Calculated properties

| crystal | symmetry | system | experiment | functional | result |
|---|---|---|---|---|---|
| CsHf4N5 | P2_1/m | - | - | r2SCAN+rVV10 | volume 18.0 A^3/atom |
| Ca3EuSe2S2 | I4/mmm | - | - | r2SCAN+rVV10 | shear modulus μ 40 GPa; elastic modulus 97 GPa |
| (110)-oriented Co2MnAl surface | Fm-3m | - | - | r2SCAN meta-GGA | work function 4.73 eV |
| KTh2O2Te2Cl | P4/nmm | - | - | a fit to the RPA's screening (on r2SCAN's bands) | screening wave vector 1.26 Å⁻¹ |
| Ba16Ag15Sb15PH | Cm | - | - | HSEsol | calculated energy band gap 0.48 eV |
| NiSbO4 | Cmmm | (010) surface | - | r2SCAN meta-GGA | γ_surf 0.52 J/m2 |
| ScNi4Zn | F-43m | - | - | r2SCAN meta-GGA | volume 12.5 A^3/atom |
| wurtzite-derived BeCN2 | - | - | - | a calculation of effective masses (r2SCAN on HSE06's structure, without spin-orbit coupling) | abs(E_c↑ − E_c↓) 0.00 eV; vertical energy gap from the conduction band edge to the next band up 1.18 eV; minimum VB1–VB2 splitting over states near the VBM 0.21 eV; m_h* along the lightest direction 0.39 m_0; highest hole effective mass in any crystal direction 1.69 m_0; magnitude of the exchange splitting of the valence band edge 0.00 eV |
| GaSn2Sb | I-42d | - | - | r2SCAN+rVV10 | compression modulus 47 GPa |
| gamma-Mg2SiO4 | - | - | volume = 9.36 Å³/atom (diffraction) | HSEsol | volume 9.2 A^3/atom |
| Cd2SbN3 | Cmc2_1 | - | - | HSE06 hybrid DFT | calculated smallest direct gap 0.90 eV; calculated band gap in the presence of spin-orbit coupling 0.90 eV |
| Cs4In3AlSi2P8 | P222 | - | - | r2SCAN+rVV10 | volume 28.8 A^3/atom |